First-principles data

CuAl2S3I [Cm], [100] axis strained uniaxially by +4.5%; HSE06; longest I bond length in the first coordination shell 2.729 Å; mean transverse normal strain -0.793 %
YAg5 [C2/m], lattice fixed to that of ScAg5; r2SCAN; mean NN distance 2.872 Å; mean Y-site bond distance (CN = 12) 2.966 Å
KInAs [C2/m], on the lattice of RbInAs; PBEsol; Debye temperature Θ_D from the average sound velocity 176.6 K
La2TbAg [P4/mmm]; HSE03 (remark: doubtful: it includes the strain energy of another functional's geometry); relative energy vs. the I4/mmm polymorph 10.40 meV per atom
Ta2Si [I4/mcm], uniaxial ε_[100] = +1.6%, ε_⊥ = 0; OFR2; DOS within ~0.2 eV of E_F 0.547 states/eV per atom
C6H4F4Cl2N2 [P-1]; r2SCAN+rVV10 (remark: doubtful: it includes the strain energy of another functional's geometry); E_f -0.6 eV/atom
Mg4La4CdHg3In4 [P-43m]; optB86b-vdW (remark: doubtful: it includes the strain energy of another functional's geometry); E_f -0.4 eV/atom
paramontroseite VO2 [Pnma]; HSE06; maximum local spin moment 0.816 Bohr magnetons
C3H12AlN [R3m], +3.6% biaxial strain in the (11-20) plane, other dimensions held; LDA (remark: doubtful); CBM effective mass 1.92 m_0
Y2Sb [P4/nmm]; PBEsol; DOS within ~0.2 eV of E_F 0.787 states/eV per atom; isotropic shear modulus μ (Hill approximation) 39.12 GPa; VRH-averaged elastic modulus E 98.29 GPa; c11 105.1 GPa; c12 47.91 GPa; c13 36.96 GPa
BaGaO3 [Pm-3m]; r2SCAN; calculated band gap E_g 0.0 eV
BaNiGe2 [Cmcm], lattice fixed to that of BaNiSn2; LDA; DOS within ~0.2 eV of E_F 0.736 states/eV per atom
K2FeFCl4 [P4/mmm]; r2SCAN (remark: not the ground state); volume per atom 25 Å3/atom
CoPtNi2Al4 [I4mm]; PBEsol (remark: without LO-TO splitting); highest phonon wavenumber at q = 0 (without LO–TO splitting) 365 cm-1
HgI [I4/mmm], (001) in-plane biaxial strain of -2%; DD-r2SCANH; calculated band gap E_g 2.4 eV; vs experiment: HgI (I4/mmm): band gap 2.37 eV (at 300 K, by optical absorption, on a single crystal)
Sr3WO6 [C2/m], ε_biax = +2% in the (010) plane, all other strains zero; HSE06; calculated smallest valence-to-conduction band gap at the same k-point 4.557 eV; reciprocal of the direction-averaged inverse hole effective mass 2.472 m_0; E_strain 9.060 meV per atom; average in-plane stress (tensile positive) 4.900 GPa